When CdTiO2Cl2 in No. 25 is calculated with MS2, the theoretical band gap is 2.56 eV.
Experimentally, unstrained Fe0.75Co0.25 (alloy, Im-3m) has a saturation moment per atom of 2.45 μB (magnetization). We ran LAK on Fe3Co in Pm-3m (on the lattice of Fe3Pt) and found that its magnetic moment is 2.71 μB per atom.
We ran HSE06+D4 on Mg6ZnO7 in No. 166 and found that its theoretical smallest direct gap is 5.406 eV.
We ran GGA-PBE on Hf2MoN3 in No. 164 and found that its density is 12.25 g/cm³, its mean distance to the nearest neighbour is 2.220 Å, its lattice constant a is 3.197 Å, its lattice constant c is 7.579 Å and its mean distance from the Mo site to its 6 nearest neighbours is 2.227 Å.
We ran LDA on K2PdC2 in No. 164 and found that its volume is 22.3 Å³ per atom.
We ran GGA-PBEsol on HfTaNb2N4 in No. 156 and found that its density of states within about 0.2 eV of the Fermi level is 0.267 states/eV per atom.
When ZrGeSi2O8 in No. 143 (under 4 GPa) is calculated with GGA-PBE, the electron effective mass is 0.68 electron masses.
We ran PET-OMAD-S (machine-learned potential) on Sc5InN6 in No. 12 and found that its bulk modulus is 198 GPa.
We ran GGA-PBE on NiAs-type manganese(II) selenide and found that its lowest optical phonon at the zone centre (negative if imaginary) is 81.00 cm⁻¹.
When InAlP2 in No. 115 is calculated with MACE-MPA-0+D3(BJ) (machine-learned potential), the shear modulus (Hill average) is 39.94 GPa, the Young's modulus (Hill average) is 104.7 GPa, the elastic constant C11 is 157.2 GPa, the elastic constant C12 is 44.54 GPa, the elastic constant C13 is 74.93 GPa and the elastic constant C33 is 125.9 GPa.
When HfSiC2 in No. 156 is calculated with PET-MAD-S 1.6 (machine-learned potential), the elastic constant C44 is 52.29 GPa and the Poisson's ratio (Hill average) is 0.286.
We ran rev-vdW-DF2 on Nb2Mo2GeSi7 in P4mm and found that its volume is 14.5 Å³ per atom.
We ran r²SCAN on CoNiSi4 in No. 166 and found that its density of states within about 0.2 eV of the Fermi level is 0.167 states/eV per atom.
When ZrTi4N5 in No. 71 is calculated with SCAN (remark: doubtful: it includes the strain energy of another functional's geometry), the formation energy is -1.94 eV per atom.
We ran SevenNet-0 (machine-learned potential) on AlInO3 in No. 155 and found that its shear modulus (Hill average) is 74.64 GPa, its Young's modulus (Hill average) is 196.6 GPa, its elastic constant C11 is 305.9 GPa, its elastic constant C12 is 154.1 GPa, its elastic constant C13 is 111.6 GPa and its elastic constant C33 is 261.7 GPa.
We ran MACE-MPA-0+D3(BJ) (machine-learned potential) on KLaZr2O6 in No. 25 (remark: without LO-TO splitting) and found that its highest zone-center phonon is 770 cm⁻¹.
In the lab, unstrained SiO2 (P42/mnm) shows an optical gap of 8.75 eV (single crystal, 290 K, optical absorption threshold). When alpha-quartz SiO2 in P3121 (-1% biaxial strain in the (0001) plane) is calculated with HSE06@PBE, the theoretical smallest direct gap is 7.877 eV.
We ran PET-OMat-S (machine-learned potential) on BiRuAl2O6 in No. 146 and found that its shear modulus (Hill average) is 74.11 GPa, its Young's modulus (Hill average) is 193.1 GPa, its elastic constant C11 is 305.9 GPa, its elastic constant C12 is 140.8 GPa, its elastic constant C13 is 91.04 GPa and its elastic constant C33 is 236.8 GPa.
When WCrS2Se2 in No. 156 is calculated with PET-MAD-S 1.6+D3(BJ) (machine-learned potential) (remark: without LO-TO splitting), the highest zone-center phonon is 449 cm⁻¹.
When MgCdSe2 in R3m is calculated with RPBE (remark: without LO-TO splitting), the highest zone-center phonon is 267 cm⁻¹.
When GaH2F in P4/mmm is calculated with SCAN, the volume is 11.1 Å³ per atom.
We ran PBE+D3(BJ) on Mo3ReS5Se3 in No. 156 (-1.6% biaxial strain parallel to (0001)) and found that its volume is 17.7 Å³ per atom.
When FeCoPd in No. 156 is calculated with SevenNet-0 (machine-learned potential) (remark: doubtful: it relaxed to a cell whose proportions differ from the given one's by over 8%; without LO-TO splitting), the highest zone-center phonon is 357 cm⁻¹.
In experiments on ZnS (F-43m), the formation enthalpy is -202.9 kJ/mol (sphalerite, 298 K). When zinc-blende ZnS in F-43m is calculated with PET-OMat-S (machine-learned potential), the formation energy is -0.82 eV per atom.